When Pb₃ZrTi₂O₉ (Pmm2, No. 25) is calculated with r²SCAN, the average volume per atom is 13.6 A^3/atom.

When La2SSe2 (P-6m2) (-1.5% biaxial strain in the (10-10) plane) is calculated with r²SCAN, the average volume per atom is 34.4 A^3/atom.

When Sr₂TiHfO₆ (I4/m, No. 87) is calculated with SevenNet-l3i5+D3(BJ) (machine-learned potential), the average volume per atom is 12.8 A^3/atom.

We ran LDA on Al₂B₂N₃Sb (Amm2, No. 38) (at 4 GPa) and found that its average volume per atom is 13.0 A^3/atom.

When HfSnO4 (R-3m) is calculated with MACE-MPA-0 (machine-learned potential), the average volume per atom is 11.0 A^3/atom.

We ran GGA-PBE on ScMn6GaGe5 (P-6m2) and found that its average volume per atom is 14.2 A^3/atom.

We ran PBE+D3(BJ) on InGaN2 (P-4m2) and found that its average volume per atom is 13.7 A^3/atom.

When W2SeTe3 (P3m1) (+1.2% uniaxial strain along [11-20]) is calculated with rev-vdW-DF2, the average volume per atom is 24.5 A^3/atom.

When TiTa2W3 (P2/m) (-1.2% biaxial strain in the (100) plane) is calculated with optB88-vdW, the average volume per atom is 16.6 A^3/atom.

When half-Heusler ScPtSb (F-43m) is calculated with r²SCAN, the average volume per atom is 21.4 A^3/atom.

When HfWN₂ (C2/m, No. 12) is calculated with GGA-PBEsol, the average volume per atom is 10.7 A^3/atom.

We ran GGA-PBE on Ti₅C₂N₃ (I4/mmm, No. 139) (+1% equibiaxial strain in (110)) and found that its average volume per atom is 9.9 A^3/atom.

When CsSrBrCl₂ (P4/mmm, No. 123) is calculated with GGA-PBE, the average volume per atom is 39.5 A^3/atom.

We ran Tersoff (force field) on SiGe (P6̄m2, No. 187) and found that its average volume per atom is 21.3 A^3/atom.

We ran PBE+U on NaCrF4 (P21/c) and found that its average volume per atom is 13.4 A^3/atom. When NaCrF4 (P21/c) is measured, the volume is 12.66 Å³/atom (diffraction).

When WMoO₆ (P2₁, No. 4) (+1% equibiaxial strain in (001)) is calculated with GGA-PBE, the average volume per atom is 14.5 A^3/atom.

We ran PBE+D3 on Cd₃Sn₃SSe₅ (P3m1, No. 156) and found that its average volume per atom is 31.9 A^3/atom.

When InAlN2 (P3m1) (+0.8% biaxial strain in the (0001) plane) is calculated with CHGNet 0.3.0+D3(BJ) (machine-learned potential), the average volume per atom is 13.1 A^3/atom.

We ran GGA-PBE on Co₅Cu₃ (P6̄m2, No. 187) (+1.2% equibiaxial strain in (0001)) and found that its average volume per atom is 11.5 A^3/atom.

When rock-salt AgF (Fm3̄m, No. 225) is calculated with LDA, the average volume per atom is 13.7 A^3/atom. Measurements on it find a volume of 14.89 Å³/atom (diffraction).

We ran SevenNet-0+D3(BJ) (machine-learned potential) on rhombohedral Ba₂BiTaO₆ and found that its average volume per atom is 16.0 A^3/atom.

When GeTi₂O₆ (C2, No. 5) is calculated with GGA-PBEsol (remark: doubtful), the average volume per atom is 17.1 A^3/atom.

When PbMgSSe (R3m, No. 160) (at 6 GPa) is calculated with PET-MAD-S 1.6 (machine-learned potential), the average volume per atom is 24.6 A^3/atom.

We ran CHGNet 0.3.0+D3(BJ) (machine-learned potential) on half-Heusler YNiBi (F4̄3m, No. 216) and found that its average volume per atom is 22.1 A^3/atom.